According to DFT-r2SCAN, monoclinic ordered Sn0.5Si0.5O2 (No. 7) (+2% biaxial strain in the (001) plane) has a calculated energy gap of 3.10 eV. According to DFT-PBEsol, cubic CsNbS3 (No. 221) has a calculated energy gap of 0.00 eV. According to HSE06@PBE, CsCl-type RbI (Pm-3m) has a calculated energy gap of 4.32 eV. In the lab, RbI (Fm-3m) shows a band gap of 6.2 eV (at an uncertain temperature). At the PW91 level, rhombohedral KNbO3 shows a calculated energy gap of 2.47 eV. According to DFT-PBE, trigonal Pt2CuAl2 (No. 156) (on the lattice of Ni2CuAl2) has a calculated energy gap of 0.00 eV. According to B3LYP, WTeMo2O12 (P4) (-1.5% biaxial strain in the (100) plane) has a calculated energy gap of 2.25 eV. According to HSE06@PBE, cubic LiBaLaTeO6 (No. 216) (at 4 GPa) has a calculated energy gap of 5.75 eV. At the HSE03 level, monoclinic TiSe2O6 (No. 14) (-3% biaxial strain in the (100) plane) shows a calculated energy gap of 3.70 eV. According to HSE06@PBE, rhombohedral Li2NbBiO6 (No. 146) (-1.5% biaxial strain in the (0001) plane, other dimensions held) has a calculated energy gap of 2.99 eV. According to optB86b-vdW, Mn2Co (Fmmm) has a calculated energy gap of 0.00 eV. At the DFT-PBE level, tetragonal CdPbSe2 (No. 123) shows a calculated energy gap of 0.00 eV. At the DFT-PBEsol level, tetragonal La2Sb (No. 139) (on the lattice of Ca2Sb) shows a calculated energy gap of 0.00 eV. As measured, unstrained La2Sb (I4/mmm) has a band gap of 0 eV (a metal, no gap). According to DFT-r2SCAN, TaInF5 (Immm) has a calculated energy gap of 0.00 eV. At the DFT-PBE level, RhAl3 (P4/mmm) shows a calculated energy gap of 0.00 eV. At the DFT-PBEsol level, cubic Be4TeO7 (No. 216) (at 6 GPa) shows a calculated energy gap of 1.64 eV. At the DFT-HSE06 level, HfGe2TiO8 (C2/m) (+2% biaxial strain in the (010) plane) shows a calculated energy gap of 3.07 eV.